With PET-OMat-S (machine-learned potential), we obtain for L21 InCo2Fe (+3% biaxial strain in the (001) plane) a cell volume per atom of 13.6 A^3/atom. Experimentally, unstrained InCo2Fe (Fm-3m) has a volume of 11.67 Å³/atom (diffraction).
Calculations on Zn6SSe5 [Cm, monoclinic] with PBE yield an E_form of -0.72 eV atom⁻¹.
Calculations on 4H-SnS2 with rev-vdW-DF2 yield an a-axis length of 3.685 Å, a cell parameter along the c axis of 11.76 Å, a D_calc of 4.390 g/cm3 and an average nearest-neighbor distance ⟨dNN⟩ of 2.594 Å. Measurements on it find a = 3.65, c = 11.8 Å (berndtite-4H). Measurements on SnS2 (P-3m1) find a density of 4.5 g/cm³ (288 to 298 K).
With PBEsol, we obtain for CdKSb [P4/nmm, tetragonal] (+3% biaxial strain in the (001) plane) a ⟨σ∥⟩ (tension positive) of 1.363 GPa.
Calculations on NiPdCoFe [Pmmm, orthorhombic] with SevenNet-0 (machine-learned potential) (remark: without LO-TO splitting) yield a highest Γ-point phonon frequency of 224 cm-1.
With PBEsol, we obtain for SnFeOs2 [Fm-3m, cubic] a near-Fermi-level density of states (DOS, window half-width ≈ 0.2 eV) of 0.909 states/eV per atom, a Fermi velocity averaged over the Fermi surface of 2.991 10⁵ m/s, a spin polarization P close to the Fermi level of 23.92 %, a polycrystalline shear modulus in the Voigt-Reuss-Hill approximation of 95.00 GPa, a Young's modulus (Voigt–Reuss–Hill average) of 252.7 GPa and an elastic stiffness coefficient c11 of 336.6 GPa.
Calculations on w-BN [P63mc] (-2.25% biaxial strain in the (0001) plane) with PBEsol (remark: without LO-TO splitting) yield a highest Γ-point phonon frequency of 1147 cm-1. Experiment gives unstrained BN (hexagonal, AA' stacking, P63/mmc) a highest zone-centre phonon of 1367 cm⁻¹ (infrared spectroscopy).
Calculations on B1 LaN with PBE yield an a-axis length of 5.311 Å, a D_calc of 6.779 g/cm3 and an average nearest-neighbor distance ⟨dNN⟩ of 2.656 Å. In experiments on it, a = 5.3 Å (NaCl type) and the density is 6.85 g/cm³ (cubic, theoretical density).
With MACE-MPA-0 (machine-learned potential), we obtain for YScO3 [R-3] an E_form of -3.66 eV atom⁻¹.
With vdW-DF-cx, we obtain for AlBN2 [P-6m2, hexagonal] a cell volume per atom of 10.7 A^3/atom.
Calculations on cubic TiPbO3 [Pm-3m, cubic] with rSCAN yield a calculated minimum vertical band gap of 1.888 eV.
With PET-MAD-S 1.6 (machine-learned potential), we obtain for Al6NbTa [C2/m, monoclinic] (+1.2% biaxial strain in the (001) plane) a cell volume per atom of 16.0 A^3/atom.
With LDA, we obtain for GaCaSiH [P3m1, trigonal] a lowest Γ-point phonon frequency excluding acoustic modes (imaginary reported as negative) of 168.2 cm-1.
With PBE, we obtain for Ni2Fe5 [C2/m, monoclinic] (+1.2% biaxial strain in the (001) plane) a net magnetization of 2.03 μB per atom.
Calculations on WMoS4 [P-6m2] with SevenNet-0+D3(BJ) (machine-learned potential) yield a lowest Γ-point phonon frequency excluding acoustic modes (imaginary reported as negative) of 28.25 cm-1.
With rev-vdW-DF2, we obtain for TaReS2Te2 [P3m1] a cell volume per atom of 21.9 A^3/atom.